## CsRbTlBi (space group Imm2), (010) surface, 9.4 Å film
r²SCAN results
electron affinity: 2.07 eV

## Ba6PtNi (space group P-31c, trigonal), substitutional Pd impurity at the Pt site, 1/4 substitution
HSE06 results
remark: doubtful: it includes the strain energy of another functional's geometry
substitution energy: 0.62 eV

## Cu2Al3 (space group P-3m1, trigonal), substitutional Ag impurity at the Al site (11-fold site), 1/18 substitution
HSE06 results
remark: doubtful
substitution energy: -0.27 eV

## Heusler TiCo2Al
LDA (VWN) results
density of states within about 0.4 eV of the Fermi level: 0.712 states/eV per atom
spin polarisation near the Fermi level: 18.20 %
largest spin moment on one atom: 0.392 μB
experimental value: ordered moment 0.35 μB (for Co)

## Fe2Ga2S5 (space group P6_3/mmc, hexagonal), 2D form, layer count 2
rVV10 results
remark: not the ground state
spin polarisation near the Fermi level: -51.36 %
largest spin moment on one atom: 3.195 μB

## (1 0 0)-oriented NaFeP surface (space group P4/nmm, tetragonal), t_film = 11.3 Å
HSE06 results
calculated band gap: 0.00 eV

## (0 0 1)-oriented GaO surface (space group P4_12_12, tetragonal), t_film = 9.0 Å
HSEsol results
work function: 5.32 eV

## CaMgAl (space group P-62m), (10-10) surface, 6.8 Å film
HSE03 results
calculated band gap: 0.00 eV

## HfTa3V8 (space group P3m1, trigonal), substitutional Bi impurity at the Ta site (next to 4 Ta and 12 V), 11.1% Bi doping
HSE06 results
density of states within about 0.4 eV of the Fermi level: 0.741 states/eV per atom

## TaNb2Mn3 (space group P4/mmm, tetragonal), neutral H in an interstitial position, relative to the pure elements, supercell of 24 atoms
HSE06 results
remark: doubtful: it includes the strain energy of another functional's geometry
defect formation energy: 0.03 eV

## La2Pd2Pt2AgGa3 (space group I2_12_12_1, orthorhombic)
PBEsol results
energy of formation: -0.79 eV per atom

## CoPtNiAl3 (space group P4/mmm), Pd substituting for Ni, 1 in 8
PBEsol results
density of states within about 0.4 eV of the Fermi level: 0.447 states/eV per atom